Computed values

compound	symmetry	system	measured	functional	remark	result
NbCr2InB4	Pmmm	-	-	DFT (r2SCAN)	-	density of states within about 0.2 eV of the Fermi level 0.465 states/eV per atom
Mg2Ge2Se3Te3	Cm	-2% biaxial strain in the (001) plane	-	r²SCAN+rVV10	-	lattice constant a 16.81 Å; lattice constant b 3.989 Å; lattice constant c 7.935 Å; density 5.093 g/cm³; mean distance to the nearest neighbour 2.623 Å; shortest distance from Se to its first shell of neighbours 2.521 Å
cobalt monogermanide	P6_3/mmc	-	-	DFT (r2SCAN)	doubtful	mean Fermi velocity 5.148 10⁵ m/s
Gd2CN2O2	P-3m1	-	-	DSH	-	calculated band gap 5.83 eV
VMnFeMg	P4/nmm	-	-	DFT (r2SCAN)	doubtful	density 5.131 g/cm³; mean distance to the nearest neighbour 2.617 Å
Ag5NiSn2	R3m	-	-	hybrid DFT (HSE06)	-	calculated band gap 0.00 eV
Hf2Fe2RhPdAl2	P-4m2	-	-	DFT (LDA)	-	net magnetic moment 0.00 μB/atom
CrPt5P	P4/mmm	spins alternating (100) planes	-	DFT (PBEsol)	-	volume 14.8 Å³/atom
Rb2KAs	P6_3/mmc	+1% biaxial strain in the (0001) plane	-	MACE-MPA-0 (machine-learned potential)	-	volume 42.0 Å³/atom
Cd2Mn2SSe3	P1	-	-	PET-OMat-S+D3(BJ) (machine-learned potential)	-	bulk modulus 53 GPa
AuInGeSe2S2	C2	-1.6% uniaxial strain along [100]	-	GLLB-SC	-	hole mass (harmonic mean over directions) 0.314 m_e
LiLuCl4	I41/a	-1.2% biaxial strain in the (100) plane	-	DFT (PBEsol)	-	energy relative to the unstrained cell 1.016 meV/atom; mean in-plane stress, positive in tension -0.171 GPa
Ba3Mg2Cu2As4	P-3m1	-	-	DFT (LDA)	doubtful: the gap is so narrow that the bands may be inverted	mean electron effective mass 0.53 m_e
Ba2CuO3	Immm	+2.4% uniaxial strain along [010]	-	PET-OMAD-S (machine-learned potential)	-	volume 16.9 Å³/atom
Cr2CoGe	F-43m	-	-	DFT (LDA)	doubtful	density of states within about 0.2 eV of the Fermi level 1.023 states/eV per atom; mean Fermi velocity 1.536 10⁵ m/s; spin polarisation near the Fermi level 76.27 %; largest spin moment on one atom 1.144 μB
VSn3S5Se3	Cm	-	-	DFT (r2SCAN)	-	density 4.626 g/cm³; mean distance to the nearest neighbour 2.508 Å; lattice constant a 12.57 Å; lattice constant b 7.643 Å; lattice constant c 7.259 Å; β of the conventional cell 124.1 °
Ta8Co2AlGa	P422	-1% biaxial strain in the (001) plane	-	DFT (PBEsol)	-	volume 15.8 Å³/atom
RuCo6Ag3	P3m1	+3.6% uniaxial strain along [1-100]	-	hybrid DFT (HSE06)	-	net magnetic moment 1.44 μB/atom
Cs2VBr4I2	I4/mmm	-	-	r²SCAN-L	doubtful: it includes the strain energy of another functional's geometry	formation energy -1.47 eV/atom
Ba2AlSnP	P2_1/m	-	-	SG4	doubtful: differences from other cells or methods may come from unequal k-meshes, smearings or other settings	bulk modulus 23 GPa
YZr4Mn5	P4/mmm	-	-	DFT (r2SCAN)	doubtful: it includes the strain energy of another functional's geometry	formation energy 0.13 eV/atom
InAsS3Se	P1	on the lattice of InPS3Se	-	rSCAN	-	calculated band gap 1.83 eV
Sn3Ge2SiN8	R3m	-0.5% uniaxial strain along [1-100]	-	DFT (r2SCAN)	-	hole mass (harmonic mean over directions) 0.661 m_e; energy relative to the unstrained cell 0.379 meV/atom; uniaxial stress, positive in tension -1.903 GPa
WAu3	Pmmn	+1.5% uniaxial strain along [010], other dimensions held	-	HSE12	-	calculated band gap 0.00 eV
Ca2Cu2AsSb	Ama2	-	-	optPBE-vdW	doubtful: it includes the strain energy of another functional's geometry	formation energy -0.76 eV/atom
Rb2Pt3S4	Fmmm	-1% biaxial strain in the (001) plane	unstrained Rb2Pt3S4 (Fmmm): volume 25.59 Å³/atom (diffraction)	DFT (LDA)	-	volume 23.0 Å³/atom
FeNiPt6	I4/mmm	-	-	DFT (r2SCAN)	-	density of states within about 0.2 eV of the Fermi level 0.625 states/eV per atom; spin polarisation near the Fermi level -25.45 %; largest spin moment on one atom 3.435 μB
RePd6Au2	C2/m	+0.5% biaxial strain in the (010) plane	-	PET-OMat-S (machine-learned potential)	-	volume 15.7 Å³/atom
C8H10INO	P-1	-	-	rVV10	-	volume 10.3 Å³/atom
NbZrW2C4	Imma	Imma order with 46% unlike pairs	-	hybrid DFT (HSE06)	-	density of states within about 0.4 eV of the Fermi level 0.284 states/eV per atom
C6H23N3NiO7Se	P-1	-	-	rVV10	doubtful	mean electron effective mass 8.83 m_e
lead metastannate	R3c	-	-	DSH	-	median energy of the optical transitions 8.633 eV